compound & symmetry & case & experimental value & method & volume per atom [Å3/atom] \\
\hline
Sm₂Mo₂C₃ & C2/m & - & - & DFT (r2SCAN) & 16 \\
epsilon-tantalum nitride & P6̄2m & - & volume = 11.34 Å³/atom (diffraction) & r2SCAN+rVV10 & 11 \\
sphalerite (zinc sulfide) & - & - & volume = 19.09 Å³/atom (diffraction) & r2SCAN+rVV10 & 19 \\
HeZr₆Al₂ & Fm3̄m & no spin & - & DFT (r2SCAN) & 19 \\
HfRuGe & P6̄2m & - & - & DFT (r2SCAN) & 16 \\
Li₂MgCl₄ & Cmmm & - & - & DFT (r2SCAN) & 20 \\
La₂Ti₂Ge₂H₃ & I4/mmm & - & - & r2SCAN+rVV10 & 16 \\
Ti₃Cu₂Ge₃ & P6₃/mcm & - & - & DFT (r2SCAN) & 15 \\
Be₃Ga₇AlI₁₆ & P1 & - & - & r2SCAN+rVV10 & 35 \\
Ir₄Ga₄Sn & P4mm & no spin & - & DFT (r2SCAN) & 15 \\
SiAs2 & Pbam & - & SiAs2 (Pa-3): volume = 18.21 Å³/atom (diffraction) & HSE06+D3 & 21 \\
FeCoGa₂ & I4/mmm & - & - & DFT (r2SCAN) & 12 \\
ErRh4B4 & I41/acd & - & volume = 11.45 Å³/atom (diffraction) & DFT (r2SCAN) & 12 \\
Bi₂MnO₆ & P3̄1c & - & - & r2SCAN+U & 13 \\
NaLi₂TaSe₄ & P4̄2m & - & - & r2SCAN+rVV10 & 34 \\
Sr3MgAl8 & P4/mmm & - & - & DFT (r2SCAN) & 24 \\
NaInO2 & R-3m & - & - & DFT (r2SCAN) & 12 \\
monoclinic GaAlO₃ & C2/m & - & - & DFT (r2SCAN) & 10 \\
SnMo₆Se₈ Chevrel phase & - & - & - & r2SCAN+rVV10 & 21 \\
TaTe₂I₂ & P1̄ & - & - & r2SCAN+rVV10 & 33 \\
zinc thioaluminate & P2₁/m & - & ZnAl2S4 (Fd-3m): volume = 17.88 Å³/atom (diffraction) & r2SCAN+rVV10 & 20 \\
sphalerite zinc telluride & - & - & volume = 28.22 Å³/atom (diffraction) & HSE06+D3 & 28 \\
Ag₂GeS₃ & Cmc2₁ & - & volume = 22.06 Å³/atom (diffraction) & DFT (r2SCAN) & 22 \\
NpNCl & P4/nmm & - & - & DFT (r2SCAN) & 18 \\